DFT results

α-Sn in Fd-3m, -1% biaxial strain in the (110) plane
functional: r2SCAN
V/N: 34.9 Å3/atom
lab value: unstrained Sn (Fd-3m): volume 34.19 Å³/atom (diffraction)

Nb2HfCaB8 in Immm
functional: HSE06
ΔHf: -0.76 eV atom⁻¹

W2Sr2BaO9 in R3m
functional: HSE06
calculated band-gap energy: 4.05 eV

K2CoF2Br2 in C2/m, +2% biaxial strain in the (001) plane
functional: PBEsol
net magnetic moment μ: 0.43 μB/atom

Ca3SrS4 in P4/mmm, +1.5% uniaxial strain parallel to [110]
functional: r2SCAN+D3(BJ)
calculated band-gap energy: 2.80 eV

Pb2Sn2HgSe5 in Cm, on the lattice of Pb2Sn2HgS5
functional: HSE06
calculated minimum vertical band gap: 0.574 eV

ZnPd7 in I4/mmm
functional: PBEsol
ΔHf: -0.17 eV atom⁻¹

MoW3S3Se5 in P3m1, (0001) biaxial strain, ε = +2%
functional: r2SCAN+D3(BJ)
lattice strain perpendicular to the (0001) planes: -0.773 %

Fe2YSiP in I4mm
functional: PBEsol+DMFT
calculated band-gap energy: 0.00 eV

AlGa2As3 in F222
functional: HSE06
calculated band-gap energy: 0.00 eV

Pb2SnS2Se in I4/mmm
functional: PET-MAD-S 1.6 (machine-learned potential)
lowest q = 0 optical phonon frequency ν_opt (minus sign if imaginary): -33.39 cm⁻¹

Pb4HgZnTe6 in P3m1
functional: optB88-vdW
average electron effective mass: 0.10 m_e

ThRb2Br2I4 in C2/m
functional: r2SCAN
ρ_calc: 4.373 g/cm3
mean nearest-neighbour (NN) spacing: 3.088 Å
a: 14.04 Å
b lattice parameter: 8.518 Å
c-axis lattice parameter: 8.571 Å
lattice angle β of the conventional cell: 127.5 °

Mg2CuGaS4 in I-42m
functional: LDA
ΔHf: -1.08 eV atom⁻¹

Li2RbCsBrCl3 in Cm
functional: PET-OMat-S (machine-learned potential)
transverse wave speed cT in a polycrystalline solid: 1.738 km s⁻¹
ΘD (elastic): 184.1 K

GaPd in P2_13
functional: LDA
V/N: 14.1 Å3/atom
lab value: volume 14.68 Å³/atom (295 K, diffraction)

Bi2Te2Se in Immm
functional: PBEsol
remark: without LO-TO splitting
maximum zone-center phonon frequency (no LO-TO splitting): 134 cm⁻¹
lab value: Bi2Te2Se (R-3m): highest zone-centre phonon 154.7 cm⁻¹ (4 K, Raman scattering)

HgCdTe2 in P-4m2
functional: LDA
calculated band-gap energy: 0.00 eV

HfPdZn2 in P4/mmm
functional: N12
density of states within about 0.2 eV of the Fermi energy: 0.570 states/eV per atom
mean Fermi velocity ⟨vF⟩: 5.426 10⁵ m/s

Al2Cu in Cmmm
functional: PBEsol
electron-phonon interaction constant lambda: 0.446
electronic MFP λe (T = 300 K): 11.82 nm

RbK2Nb3O9 in P3m1
functional: vdW-DF2
ΔHf: -2.87 eV atom⁻¹

Fe7Pd in Im-3m
functional: HSEsol
net magnetic moment μ: 2.59 μB/atom

AuSbSn in F-43m
functional: WC
remark: doubtful
density of states within about 0.2 eV of the Fermi energy: 0.346 states/eV per atom

SnZnCu2S4 in I-4, (001) biaxial strain, ε = +2.4%
functional: PBEsol
strain energy per atom: 5.752 meV per atom
mean in-plane normal stress in the tension-positive convention: 1.943 GPa